crystal	symmetry	case	experimental value	functional	result
tetragonal Ca₂SrF₆	I4/mmm, no. 139	+2% biaxial strain in the (001) plane, other dimensions held	-	GGA-PBE	lowest optical phonon at the zone centre (negative if imaginary) 80.91 cm⁻¹; mean electronic relative permittivity 2.228; long-wavelength refractive index (mean over directions) 1.493; birefringence (extraordinary less ordinary index) -0.005
trigonal ordered In₀.₅Ga₀.₅As	P3m1, no. 156	+1.5% biaxial strain in the (11-20) plane	-	DFT-LDA	lowest optical phonon at the zone centre (negative if imaginary) 47.57 cm⁻¹
trigonal YBr	P-3m1, no. 164	-	-	vdW-DF-cx	lowest optical phonon at the zone centre (negative if imaginary) 38.25 cm⁻¹
tetragonal Al₅AgMoW	P4/mmm, no. 123	-	-	PET-MAD-S 1.6 (machine-learned potential)	lowest optical phonon at the zone centre (negative if imaginary) 87.16 cm⁻¹
monoclinic Sc₂YN₃	C2/m, no. 12	+1.5% biaxial strain in the (001) plane, other dimensions held	-	GGA-PBE	lowest optical phonon at the zone centre (negative if imaginary) 114.7 cm⁻¹
MgCu2-type Al₂Sc	-	-	-	PET-OMat-S (machine-learned potential)	lowest optical phonon at the zone centre (negative if imaginary) 164.6 cm⁻¹
Na3BiO4	Cmmm	-	-	GGA-PBEsol	lowest optical phonon at the zone centre (negative if imaginary) 34.23 cm⁻¹
chalcopyrite MgSiP₂	I-42d, no. 122	-	electronic permittivity 7.622 (single crystal, along c, ellipsometry)	GGA-PBE	lowest optical phonon at the zone centre (negative if imaginary) 122.0 cm⁻¹; mean electronic relative permittivity 8.590; long-wavelength refractive index (mean over directions) 2.931
AgTlI2	I4/mcm	-	-	SevenNet-0 (machine-learned potential)	lowest optical phonon at the zone centre (negative if imaginary) 10.55 cm⁻¹
tetragonal NbSnGe₂	P-4m2, no. 115	-	-	RPBE	lowest optical phonon at the zone centre (negative if imaginary) 40.60 cm⁻¹
2H-WSe₂	P6₃/mmc, no. 194	-2% biaxial strain in the (0001) plane	-	PBE+D3(BJ)	lowest optical phonon at the zone centre (negative if imaginary) 27.79 cm⁻¹
rhombohedral BiLiO₃	R-3c, no. 167	-	-	MACE-MPA-0+D3(BJ) (machine-learned potential)	lowest optical phonon at the zone centre (negative if imaginary) -153.2 cm⁻¹